Computed values

(010)-oriented monoclinic YHOSe surface (No. 11), thickness t = 13.8 Å; r2SCAN+D3(BJ); calculated band gap: 2.82 eV
(101)-oriented tetragonal MnTl2Cl2Br4 surface (No. 139), thickness t = 5.7 Å; PBEsol+DMFT; largest lasting moment of a d shell in the paramagnet: 3.342 μB; largest instantaneous moment of a d shell: 3.546 μB
orthorhombic dicalcium stannate (No. 55); HSE06; energy of formation: -2.57 eV per atom
(010)-oriented monoclinic SnPbSSe surface (No. 11), thickness t = 6.3 Å; HSE06; electron affinity: 3.70 eV
(11-20)-oriented rhombohedral zinc metasilicate surface (No. 160), thickness t = 11.0 Å; PBEsol; ionization potential: 6.84 eV
TiVGe (P4/nmm), (101) surface, 9.5 Å film; PBEsol; density of states within about 0.2 eV of the Fermi level: 0.951 states/eV per atom
La3CoBi (R-3m); PBEsol+DMFT; largest lasting moment of a d shell in the paramagnet: 0.048 μB; largest instantaneous moment of a d shell: 1.381 μB; mass enhancement of the quasiparticles: 1.032
IrPt2CuAl8 (C222), neutral Al vacancy (next to 11 Al, 1 Cu, 1 Ir and 2 Pt), 36-atom cell; r2SCAN; density of states within about 0.4 eV of the Fermi level: 0.350 states/eV per atom
Sc5MnCu4 (P4/mmm), (110) surface, 6.7 Å film; r2SCAN; work function: 3.48 eV
D022 vanadium trialuminide, Cr dopant on a vanadium site (Cr_V), 20% Cr doping; WC; density of states within about 0.4 eV of the Fermi level: 0.338 states/eV per atom; spin polarisation near the Fermi level: 19.78 %; net spin moment of the cell: 0.684 μB; largest spin moment on one atom: 0.910 μB
In3BiTe4 (Pmmn), Mg substituting for In (site 2 of 2), 1 in 12; HSE06 (remark: doubtful: it includes the strain energy of another functional's geometry); substitution energy: -1.22 eV
CuP4 (P21/c), (010) surface, 7.3 Å film; r2SCAN; mean distance to the nearest neighbour: 2.235 Å; distance between the film's outermost nuclei: 6.464 Å; shortest distance between two atoms: 2.190 Å
monoclinic Sc2YH3I6 (No. 8); r2SCAN+D3(BJ); mean distance from Sc to its 3 nearest neighbours: 2.191 Å; mean distance from Y to its 3 nearest neighbours: 2.311 Å
TiTaMo2 (Cmcm); LDA (remark: doubtful: it includes the strain energy of another functional's geometry); energy of formation: -0.11 eV per atom
hexagonal Ta2NbN3 (tantalum niobium nitride) (No. 194), neutral Nb vacancy defect (Vac_Nb), supercell size: 48 atoms, reference: pure elements; PBEsol; defect formation energy: 3.24 eV
(100)-oriented monoclinic ordered InP0.4As0.6 surface (No. 5), thickness t = 19.0 Å; HSE06; ionization potential: 4.91 eV
orthorhombic SrInP (strontium indium phosphide) (No. 62), (100) surface plane, thickness t = 11.1 Å; LDA; work function: 3.91 eV
rhombohedral ordered Hf0.375Zr0.625N (No. 166), Ti dopant on a Zr site (Ti_Zr) (site 3 of 3), 1 of 10 replaced; PBEsol; substitution energy: 0.41 eV
orthorhombic Ta-Ni compound TaNi2 (No. 69); PBEsol+DMFT; largest lasting moment of a d shell in the paramagnet: 0.049 μB; largest instantaneous moment of a d shell: 1.040 μB; mass enhancement of the quasiparticles: 1.157
TlSe-type InKS2; PBEsol; volume: 24.8 Å³ per atom [measured: InKS2 (C2/c): volume = 27.91 Å³/atom (diffraction)]
chalcopyrite copper aluminum selenide (No. 122), Ag dopant on a Cu site (Ag_Cu), 25% Ag doping; HSE06; calculated widest gap near the Fermi level: 2.225 eV; calculated gap between filled and empty levels: 2.225 eV [measured: undoped CuAlSe2 (I-42d): band gap = 2.7 eV]
La2Ru2Ga2C (lanthanum ruthenium gallium carbide), (100) slab, film thickness ~13 Å, plane indexed on the ordered lattice; HSE06; density of states within about 0.2 eV of the Fermi level: 0.440 states/eV per atom
triclinic trisilver arsenate (No. 2); HISS; calculated widest gap near the Fermi level: 2.028 eV; calculated gap between filled and empty levels: 2.028 eV [measured: Ag3AsO4 (P-43n): band gap = 1.6 eV (powder)]
orthorhombic FeCu2SiSe4 (No. 42), neutral Se vacancy defect (Vac_Se) (site 1 of 2), supercell size: 32 atoms, reference: pure elements; HSE06 (remark: doubtful: it includes the strain energy of another functional's geometry); defect formation energy: 2.60 eV
tetragonal Cd4AsSe2I (No. 121), neutral antisite I on the As sublattice (I_As), supercell size: 32 atoms, reference: pure elements; LDA (remark: doubtful: it includes the strain energy of another functional's geometry); defect formation energy: 0.59 eV
monoclinic Hf3VS8 (hafnium vanadium sulfide) (No. 10), Ta dopant on a Hf site (Ta_Hf) (site 1 of 3), 1 of 6 replaced; HSE03; net spin moment of the cell: 2.788 μB; largest spin moment on one atom: 1.319 μB
tetragonal Ca-Mg-Pd compound CaMg2Pd9 (No. 123), Au dopant on a Pd site (Au_Pd) (site 3 of 4), 1 of 18 replaced; mBEEF; density of states within about 0.4 eV of the Fermi level: 0.760 states/eV per atom
orthorhombic TaMoW2B2 (tantalum molybdenum tungsten boride) (No. 65); HSE06; calculated band gap: 0.00 eV
rhombohedral La-Ru-Zn compound La2RuZn3 (No. 166); vdW-DF-cx; density of states within about 0.4 eV of the Fermi level: 0.791 states/eV per atom
monoclinic Ru-Rh-Pt compound Ru2Rh3Pt4 (No. 12); HISS; calculated band gap: 0.00 eV
CdZn7SeTe7 (P1), S substituting for Te (site 2 of 7), 1 in 14; HSE06; calculated widest gap near the Fermi level: 1.890 eV; calculated gap between filled and empty levels: 1.890 eV
monoclinic Y2Zr2N3 (yttrium zirconium nitride) (No. 12), (001) surface plane, thickness t = 5.5 Å; PBEsol; work function: 3.50 eV